Computed values

[HSE06 hybrid DFT] Li2TiWO6 (P4/m): calculated band gap = 2.83 eV
[r2SCAN+rVV10] Sn4C3Ge (P3m1): density of states within about 0.2 eV of the Fermi level = 0.222 states/eV per atom
[MACE-MPA-0 (machine-learned potential)] Pb6SSe4Te (P-6m2) (remark: without LO-TO splitting): top optical phonon = 189 cm⁻¹
[DFT (PBEsol)] PbZnSe2 (P3m1): density = 6.186 g/cm³, mean distance to the nearest neighbour = 2.557 Å, lattice constant a = 4.045 Å, lattice constant c = 8.158 Å, mean distance from the Zn site to its 4 nearest neighbours = 2.462 Å
[r2SCAN+D3(BJ)-ATM] δ′-LiAl3 (Pm-3m): density of states within about 0.2 eV of the Fermi level = 0.299 states/eV per atom, mean Fermi velocity = 12.24 10⁵ m/s
[PET-MAD-S 1.6 (machine-learned potential)] SnZnSeTe (P3m1): elastic constant C11 = 51.58 GPa, elastic constant C12 = 22.41 GPa, elastic constant C13 = 18.30 GPa, elastic constant C33 = 37.91 GPa, elastic constant C44 = -2.41 GPa
[r2SCAN meta-GGA] CuAu-I ordered InGaAs2 (P-4m2): calculated smallest direct gap = 0.288 eV [experiment: Ga0.5In0.5As (alloy, F-43m): band gap 0.72 eV (polycrystal, 300 K, direct, n = 5e16 to 2.5e18 cm-3, photoconductivity)]
[DFT (PBEsol)] CsCl-type AlRu: volume = 13.2 Å³ per atom [experiment: volume 13.39 Å³/atom (diffraction)]